Calculated properties

silver tin fluoride AgSnF<sub>8</sub> (C2/m) by r²SCAN -> largest atomic moment 0.44 μB, magnetisation 0.00 T, lead of parallel spins over the best other order -4.3 meV per magnetic atom
Ta2Nb2B3C (Cmcm) by GGA-PBE -> calculated band gap 0.00 eV
zinc-blende InAs (F-43m) by r²SCAN -> volume 28.5 Å³ per atom [observed: volume = 27.79 Å³/atom (diffraction)]
TiVSn intermetallic (I4mm) by r²SCAN -> net magnetic moment 0.33 μB per atom
rubidium nickel palladium fluoride Rb<sub>2</sub>NiPdF<sub>6</sub> (P4/mmm) by r2SCAN+U -> largest atomic moment 1.75 μB, magnetisation 0.00 T
barium iron oxide Ba<sub>4</sub>Fe<sub>3</sub>O<sub>7</sub> (Immm) by r2SCAN+U -> density 5.94 g/cm³, energy above competing phases 34 meV/atom
cesium cobalt oxide Cs<sub>2</sub>CoO<sub>3</sub> (Cmcm) by r2SCAN+U -> density 4.61 g/cm³
ZrIBr (P-3m1) by r2SCAN+rVV10 -> net magnetic moment 0.00 μB per atom
sodium vanadium oxide NaVO<sub>3</sub> (Pnma) by GGA-PBE -> calculated least direct gap 3.04 eV [observed: NaVO3 (C2/c): band gap = 3.1 eV (powder, 295 K, diffuse reflectance)]
ordered K<sub>0.5</sub>Na<sub>0.5</sub>Rh<sub>2</sub>As<sub>2</sub> (P4/mmm) by r²SCAN -> volume 20.4 Å³ per atom
KBiFe2O5 (Cmc21) by r2SCAN+rVV10 -> volume 14.5 Å³ per atom
thulium cobalt nickel boride TmCoNi<sub>3</sub>B<sub>4</sub> (P2<sub>1</sub>/m), no spin by GGA-PBE -> volume 9.8 Å³ per atom
potassium bismuth telluride K<sub>2</sub>Bi<sub>3</sub>Te<sub>6</sub> (C2/m) by r²SCAN -> volume 39.6 Å³ per atom
VF3 (Fd-3m) by r2SCAN+U -> largest atomic moment 1.54 μB, magnetisation 0.33 T, lead of parallel spins over the best other order 8 meV per magnetic atom
ordered Hf<sub>0.5</sub>Ti<sub>0.5</sub>S<sub>3</sub> (Pm) by r²SCAN -> mean electron effective mass 0.91 electron masses
MnCr5O16 (P2/m) by r2SCAN+U -> net magnetic moment 0.00 μB per atom
AcThPS<sub>3</sub> (P2<sub>1</sub>/m) by r²SCAN -> volume 23.6 Å³ per atom
KLuSe2 (R-3m) by HSE -> calculated band gap 2.85 eV
iridium silicide Ir<sub>2</sub>Si (Pnma) by r²SCAN -> volume 13.4 Å³ per atom
Li2LaReN4 (I-42m) by GGA-PBE -> net magnetic moment 0.00 μB per atom
barium lanthanum rhodium phosphide BaLaRh<sub>4</sub>P<sub>4</sub> (P4/mmm) by r²SCAN -> net magnetic moment 0.00 μB per atom
elpasolite Cs<sub>2</sub>KInF<sub>6</sub> by HSE -> calculated band gap 7.82 eV
NbCrAs (Pnma) by GGA-PBE -> largest atomic moment 1.58 μB, magnetisation 0.44 T, size of the spin polarisation at Fermi level 23 %, lead of parallel spins over the best other order 25 meV per magnetic atom
rock-salt KCl (Fm-3m) by r2SCAN+rVV10 -> calculated band gap 5.82 eV [observed: band gap = 8.5 eV (NaCl structure, approximate value)]
NaCu(CN)2 (P63/mmc) by r²SCAN -> formation energy -0.06 eV per atom
manganese sulfide MnS<sub>2</sub> (R-3m) by r²SCAN -> formation energy -0.77 eV per atom [observed: MnS2 (hauserite, Pa-3): formation enthalpy = -223.8 kJ/mol (298.15 K)]
Sr2CrWO6 (C2/m) by r2SCAN+U -> calculated least direct gap 0.79 eV
SOCl<sub>2</sub>·H<sub>2</sub>O (P2<sub>1</sub>) by r2SCAN+D4 -> volume 17.5 Å³ per atom
zinc phosphide ZnP<sub>2</sub> (Pna2<sub>1</sub>) by HSEsol -> calculated band gap 2.12 eV [observed: ZnP2 (P43212): band gap = 2.1 eV (single crystal, indirect gap)]
manganese vanadium oxide Mn<sub>2</sub>V<sub>2</sub>O<sub>7</sub> (Fdd2) by r²SCAN -> density 3.69 g/cm³, energy above competing phases 19 meV/atom, cohesive energy 5.65 eV/atom [observed: Mn2V2O7 (thortveitite type, C2/m): density = 3.8 g/cm³ (X-ray)]
bismuth cadmium selenide Bi<sub>2</sub>CdSe<sub>4</sub> (C2/m) by r2SCAN+rVV10 -> volume 27.5 Å³ per atom
strontium cadmium antimonide SrCdSb<sub>2</sub> (Pnma) by r²SCAN -> net magnetic moment 0.00 μB per atom